* rhombohedral Sc2BiSe (scandium bismuth selenide) (space group No. 166): GGA-PBEsol Debye temperature Θ_D from the average sound velocity 289.1 K
* monoclinic intermetallic Pd4InGaAl4 (space group No. 12), ε = -3% along [001], all other strain components zero: CHGNet 0.3.0 (machine-learned potential) (remark: doubtful: it relaxed to a cell whose proportions differ from the given one's by over 8%; without LO-TO splitting) highest-frequency Γ mode without LO–TO splitting 258 cm-1
* orthorhombic antimony triselenide (space group No. 62): HSE06 calculated energy gap 1.39 eV; vs experiment: band gap = 1.2 eV (orthorhombic)
* Ba2Ag5LaSe5S (space group Cm), -1% biaxial strain in the (010) plane: PET-OMat-S (machine-learned potential) strain energy per atom 1.343 meV/atom, average in-plane stress (σ_xx + σ_yy)/2 (tensile > 0) -0.814 GPa
* LiO (space group P42/mnm), at 5 GPa: LDA mean atomic volume 8.3 Å3/atom; vs experiment: LiO (P63/mmc) at ambient pressure: volume = 8.37 Å³/atom (diffraction)
* tetragonal intermetallic Ti3Pt4 (space group No. 139), -1.6% strain applied along the [100] axis: HSEsol D(E) averaged from about 0.2 eV below to about 0.2 eV above E_F 0.502 states/eV per atom, strain energy per atom 1.367 meV/atom, longitudinal stress in uniaxial tension (+) or compression (−) -1.644 GPa
* tetragonal intermetallic Ta2MoZn (space group No. 123): GGA-PBEsol lowest ω_opt(Γ) (< 0 if imaginary) 105.6 cm-1, phonon contribution to the basal-plane electrical resistivity at room temperature 16.02 micro-ohm cm, phonon-limited resistivity along the c axis at room temperature 15.77 micro-ohm cm, e-ph coupling constant 0.212, mean free path l_e of conduction electrons at room temperature 12.29 nm
* tetragonal Mg2Hg2Se3Te (space group No. 115): PET-OMat-S (machine-learned potential) lowest ω_opt(Γ) (< 0 if imaginary) 12.71 cm-1
* monoclinic Lu2HfO5 (lutetium hafnium oxide) (space group No. 15): HSE06 calculated lowest direct bandgap 6.309 eV
* monoclinic Rh3PdPt2O6 (rhodium palladium platinum oxide) (space group No. 12): r²SCAN mean atomic volume 11.9 Å3/atom
* trigonal Al2TaC3 (aluminum tantalum carbide) (space group No. 164): BEEF-vdW (remark: without LO-TO splitting) highest-frequency Γ mode without LO–TO splitting 658 cm-1
* orthorhombic In3Ga2AlAs6 (indium gallium aluminum arsenide) (space group No. 25): PET-OMat-S (machine-learned potential) lowest ω_opt(Γ) (< 0 if imaginary) 41.28 cm-1, mean phonon thermal conductivity κ_ph at a temperature of 300 K 12.53 W/m-K, Tr(κ_L)/3 at room temperature with zero isotopic mass variance 12.58 W/m-K
* Sr4ZnS5 (space group I4/mmm): GGA-PBEsol Debye temperature Θ_D from the average sound velocity 329.4 K
* MgCdZn2S4 (space group I-4): GGA-PBEsol hole conductivity effective mass (directional harmonic mean) 0.414 m_e, Voigt–Reuss–Hill shear modulus 24.49 GPa, Young's modulus E in the Hill approximation 65.62 GPa, maximum phonon frequency at Γ (simulation cell) 343.6 cm-1, mixing energy relative to CdZnS2 and MgZnS2 in the I-42d structure -0.457 meV/atom, polycrystalline Poisson's ratio ν (Hill average) 0.340
* tetragonal intermetallic TaFePtPd (space group No. 119), under biaxial strain of +2% in the (001) plane: EAM (force field) (remark: doubtful: it relaxed to a cell whose proportions differ from the given one's by over 8%) mean atomic volume 14.7 Å3/atom
* Pt3RhCu2Al6 (space group I4mm): PET-OMat-S (machine-learned potential) (remark: without LO-TO splitting) highest-frequency Γ mode without LO–TO splitting 331 cm-1
* alpha-titanium (space group No. 194), +1% strain applied along the [11-20] axis: GFN1-xTB (tight binding) lowest ω_opt(Γ) (< 0 if imaginary) 151.8 cm-1
* monoclinic ordered Sn0.5Ge0.25Si0.25 (space group No. 5): PET-MAD-S 1.6 (machine-learned potential) (remark: without LO-TO splitting) highest-frequency Γ mode without LO–TO splitting 430 cm-1
* rhombohedral intermetallic Ti2V3Ni (space group No. 166): r²SCAN mean atomic volume 14.1 Å3/atom
* monoclinic Al3Ti6CN2 (space group No. 12), lattice parameters set to Hf6Al3CN2 values: r²SCAN calculated energy gap 0.00 eV
* rhombohedral LaHBr2 (space group No. 160): optB88-vdW formation enthalpy -1.91 eV atom⁻¹
* monoclinic Cu2GeS3 (space group Cc): GGA-PBEsol formation enthalpy -0.37 eV atom⁻¹; vs experiment: formation enthalpy = -226 kJ/mol (298 K, EMF)
* monoclinic indium(III) sulfide (space group No. 12): AM05 calculated energy gap 0.94 eV; vs experiment: In2S3 (β, I41/amd): band gap = 2.1 eV (indirect)
* rhombohedral Sr2LaTaO6 (strontium lanthanum tantalum oxide) (space group No. 148): r²SCAN electron effective mass 0.72 m_e